Formula; Space group; Case; observed; Theory; Cell volume per atom [A^3/atom]
FeMoAs2; Pmn21, No. 31; -; -; PBE; 15.4
AgMnO2; Cmcm; -; -; MACE-MPA-0 (machine-learned potential); 13.4
Zn6WO8; Fm-3m; at 6 GPa; -; LDA; 10.0
WMoS4; P-6m2, No. 187; -; -; PBE+U+D3(BJ); 17.4
VCo2Ge; Fm-3m; at 8 GPa; -; PBEsol; 11.1
hexagonal-diamond Ge; -; under uniaxial strain of +1.6% in the [11-20] direction; unstrained Ge (Fd-3m): volume = 22.63 Å³/atom (diffraction); AM05; 23.4
6H-ZnS; -; -; ZnS (16-layer polytype, P63mc): volume = 19.78 Å³/atom (diffraction); PET-MAD-S 1.6 (machine-learned potential); 19.6
Mn6ZnSnC2; P4/mmm; +1.2% uniaxial strain along [100]; -; PBEsol; 11.2
GeBi3SbTe7; P3m1, No. 156; ε_biax = +1.5% in the (0001) plane; -; rev-vdW-DF2; 33.3
HgNiC2O6; R-3, No. 148; -; -; PBE+U; 11.0
BaCoPtGa2; P21/c, No. 14; -; -; PBE; 21.8
ScNi4As2; P42/mnm, No. 136; -; -; PBE; 13.5
Ni7Al2Ga2; P-6m2, No. 187; ε_biax = -2% in the (0001) plane; -; PBE; 12.1
HfZrO4; P-4m2, No. 115; ε_biax = -1% in the (001) plane; -; PBEsol; 10.8
Au; Fm-3m; -; volume = 16.96 Å³/atom (diffraction); MACE-MPA-0 (machine-learned potential); 18.1
alpha-rhombohedral B; -; ε_biax = -2.4% in the (10-10) plane; unstrained B (R-3m): volume = 7.32 Å³/atom (diffraction); PBEsol; 6.9